Calculated properties

Formula	Symmetry	Case	experiment	Theory	Remark	Result
Pt2Ga2Al	P-3m1, no. 164	-	-	r2SCAN	-	atomic volume 16.2 A^3/atom
YLuTa2O8	I-4	-	-	TASK	-	median ħω of optical transitions 10.32 eV
SrAg2Te2	P-3m1	(11-20) surface, 6.9 Å film	-	HISS	-	electron affinity χ 2.76 eV
B4P2AsSb	Cm, no. 8	Sn-on-As substitution (SnAs), 1 in 4	-	revTPSS	-	calculated largest eigenvalue gap in the neighborhood of the Fermi level 0.468 eV; calculated E_LUMO − E_HOMO 0.000 eV
Mn	Cmcm, no. 63	-	-	r2SCAN	-	electronic density of states near the Fermi level (within about 0.4 eV) 1.240 states/eV per atom
Pd2Au5Ag	Pbam, no. 55	-	-	HSE06	-	electronic density of states near the Fermi level (within about 0.4 eV) 0.234 states/eV per atom
MgZr6N	P-1	Nb substituting for Zr (14-fold site), 1 in 18	-	HSE06	-	electronic density of states near the Fermi level (within about 0.4 eV) 0.619 states/eV per atom
TaSiP(100) surface	P4/nmm, no. 129	6.8 Å film	-	mBEEF	-	vacuum work function 4.76 eV
Ti5TaC5	P-1, no. 2	-	-	HSE12s	-	electronic density of states near the Fermi level (within about 0.4 eV) 0.282 states/eV per atom
La2Pd2Ge	P4/mbm, no. 127	-	-	vdW-DF3-opt1	doubtful: it includes the strain energy of another functional's geometry	ΔH_f -0.82 eV/atom
CuBiO3	P21/c	(001) surface, 4.2 Å film	-	HISS	-	electron affinity χ 4.52 eV
PtNiCuAl	Pmmm, no. 47	Fe-on-Ni substitution (FeNi), 1 in 8	-	PBEsol	-	energy of substitution 0.92 eV
Zr5FeZn4	P4/mmm	(110) surface, 9.2 Å film	-	r2SCAN+rVV10	-	net magnetization 0.31 Bohr magnetons per atom
InSnCrF6	P3	-	-	rev-vdW-DF2	-	maximum local spin moment 2.799 μ_B
SrRu2O6(10-11) surface	P-31m, no. 162	13.5 Å film	bulk SrRu2O6 (P-31m): band gap = 0.4 eV (single crystal, 10 K, Ru L3 RIXS)	PBEsol	-	calculated band gap 0.00 eV
Fe5Si	P4/mmm, no. 123	Ge-on-Si substitution (GeSi), 1 in 4	-	PBEsol+DMFT	-	highest long-lived on-site d-electron moment in the paramagnetic (PM) phase 2.090 μ_B; maximum short-time (τ = 0) d-shell moment 2.480 μ_B
SrCo2GeN	Cmcm, no. 63	neutral missing Co atom (VCo), 30-atom cell, from the pure elements	-	r2SCAN	doubtful: the cells may be in different spin or electronic states, so their differences needn't come from the stated change	formation energy E_f 0.77 eV
Pt3Cu2Al2	R3m, no. 160	Ag-on-Pt substitution (AgPt) (next to 3 Al, 3 Cu and 6 Pt), 8.33% Ag	-	r2SCAN	-	electronic density of states near the Fermi level (within about 0.4 eV) 0.393 states/eV per atom
RbLiZnO2(100) surface	I-4m2, no. 119	3.5 Å film	-	r2SCAN+D3(BJ)	-	calculated band gap 2.41 eV
Ti2Ta2Co	I4/mmm	neutral Co-on-Ta antisite, 25-atom cell	-	PBEsol	doubtful: the average over energy may be far from the value at the Fermi level itself, and can even change the other way	electronic density of states near the Fermi level (within about 0.4 eV) 1.063 states/eV per atom
KCu3Se2	C2/m, no. 12	neutral missing Se atom (VSe) (4-fold site), 36-atom cell, from the pure elements	-	SCAN+rVV10	doubtful: it includes the strain energy of another functional's geometry	formation energy E_f 2.16 eV
ScRhAu2	I-4m2	Cu substituting for Au (site 2 of 2), 1 in 16	-	vdW-DF3-opt2	-	electronic density of states near the Fermi level (within about 0.4 eV) 0.478 states/eV per atom
Fe2Al(001) surface	I4_1/amd, no. 141	11.2 Å film	-	HSE06	-	electronic density of states near the Fermi level (within about 0.2 eV) 0.327 states/eV per atom; spin polarisation near the Fermi level -13.88 %; maximum local spin moment 2.972 μ_B
Hf2Nb2CN3(110) surface	P2/m, no. 10	10.7 Å film	-	PET-OMat-S (machine-learned potential)	-	surface energy 1.65 J/m²